Calculated properties

* scheelite-type MoBaO4 (I4_1/a, #88): MS-PBEl volume 17.4 Å³/atom; vs experiment: volume = 16.67 Å³/atom (298 K, diffraction)
* Ru3WSi4 (R3, #146): r²SCAN+SOC volume 13.3 Å³/atom
* Zn2SeTe (Pmm2, #25): DFT-PBEsol volume 25.0 Å³/atom
* B2NP (P-4m2, #115): DFT-PBEsol volume 8.6 Å³/atom
* Zn3Cd2Se5 (R3m, #160): MACE-MPA-0 (machine-learned potential) volume 26.2 Å³/atom
* Sn2Ni (Fm-3m, #225): DFT-PBEsol volume 19.8 Å³/atom
* cubic ZrBaO3: r²SCAN+D3(BJ)-ATM volume 14.8 Å³/atom; vs experiment: volume = 14.73 Å³/atom (diffraction)
* Cr2W (Fmmm, #69): DFT-HSE06 volume 12.8 Å³/atom
* Al2Ag2STeSe2 (C2, #5), +0.5% biaxial strain in the (001) plane: DFT-PBEsol volume 24.5 Å³/atom
* CdRbSbBr3Cl3 (P1, #1): DFT-HSE06 volume 36.2 Å³/atom
* InGa3P2Sb2 (P-4m2): DFT-PBEsol volume 25.5 Å³/atom
* Cs2KRbS2 (P-4m2): GAM volume 43.2 Å³/atom
* HfNa2Rb2Te4 (C222, #21): HISS volume 43.8 Å³/atom
* CoNi3Cu2 (P2/m): DFT-HSE06 (remark: doubtful) volume 11.9 Å³/atom
* AuZn2Ge (P63/mmc): DFT-r2SCAN volume 17.4 Å³/atom
* Pt3YP (P4mm, #99): r²SCAN+SOC volume 17.3 Å³/atom
* Sc2NiMg (P4/mmm, #123): DFT-r2SCAN volume 18.8 Å³/atom
* RuNb2N (P-6m2, #187): DFT-HSE06 volume 13.3 Å³/atom
* GeSiCSn (P3m1, #156), at 10 GPa: MACE-MPA-0 (machine-learned potential) volume 17.3 Å³/atom
* In2SnSe (I-42d): PET-OMAD-S (machine-learned potential) volume 32.4 Å³/atom
* HfCuLiBr6 (R3, #146): OFR2 (remark: doubtful: the cell isn't fully relaxed) volume 26.5 Å³/atom
* Cd4AuZr (P6/mmm, #191): PET-OMAD-S (machine-learned potential) volume 19.7 Å³/atom
* RhPtW (I4mm, #107): MACE-MPA-0 (machine-learned potential) volume 15.4 Å³/atom
* In9Mo2Nb (Fmmm, #69): DFT-HSE06 volume 20.2 Å³/atom